Simulation summary

ScS (space group P63/mmc) was studied in GGA-PBEsol, where its ω_log equals 21.0 meV, its clean-limit London penetration depth equals 53 nm, its superconducting coherence length in the clean limit equals 3064 nm and its λ_ep⟨(ħω)²⟩ equals 221 meV².

LiCuAl2 (space group P4/mmm) was studied in r2SCAN meta-GGA, where its atomic volume equals 13.7 Å3/atom.

Within PBEsol, from the optical spectrum, BaBeP (space group P-6m2) (wavelength: 800, thickness: 10) is found to have a Drude plasma energy ħω_p of 4.01 eV.

Within r2SCAN meta-GGA, Hf3ZrN4 (space group Pm-3m) is found to have a formation energy per atom of -1.92 eV atom⁻¹.

Within r2SCAN meta-GGA, Y2Zr3O9 (space group P1) is found to have an E_coh of 7.43 eV atom⁻¹.

BiTaO4 (space group P-1) (temperature: 300) was studied in GGA-PBEsol, where its κ_L in the highest-conductivity direction (BTE, PBEsol, 300 K) equals 2.62 W m-1 K-1, its average κ_L at 300 K without isotope scattering (PBEsol, phonon BTE) equals 2.20 W m-1 K-1, its relative contribution of four-phonon processes to the scattering of heat-carrying modes at 300 K, from the Boltzmann transport equation with the PBEsol functional equals 10 % and its Λ_50 (PBEsol phonon BTE, 300 K) equals 11.6 nm.

Within r2SCAN+rVV10, K2Cd3BH4 (space group P3) is found to have an atomic volume of 21.3 Å3/atom.

Within r2SCAN+rVV10, CsBi2ClF6 (space group P-3m1) is found to have an atomic volume of 17.7 Å3/atom.

KPO3 (space group Pnma) was studied in r2SCAN meta-GGA, where its high-frequency dielectric constant ε_∞ (r2SCAN) equals 2.20.

Sr3In11 (space group Immm) was studied in r2SCAN meta-GGA, where its crystal density equals 6.36 g/cc, its energy above the convex hull of competing phases equals 7 meV per atom, its E_coh equals 2.69 eV atom⁻¹ and its density of states at the Fermi level equals 0.38 per eV per atom.

NaCuO (space group Cmme) was studied in r2SCAN meta-GGA, where its electron density-of-states effective mass equals 1.191 m_e, its lightest principal electron mass equals 0.459 m_e, its largest principal value of the conduction-band effective mass tensor equals 1.231 m_e, its CB to CB+1 separation ΔE at the CBM k-point equals 1.14 eV, its hole density-of-states effective mass equals 1.52 m_e and its minimum eigenvalue of the hole effective-mass tensor equals 0.441 m_e.

LiBF4 (space group I41/amd) (compare: structure) was studied in DFT-LDA, where its LDA equilibrium volume equals 8.86 Å3/atom and its energy of formation ΔE_f (DFT-LDA) equals -3.153 eV atom⁻¹. In the lab, LiBF4 (P3121) shows a volume of 12.67 Å³/atom (200 K, diffraction) and a formation enthalpy of -1838.4 kJ/mol (298 K).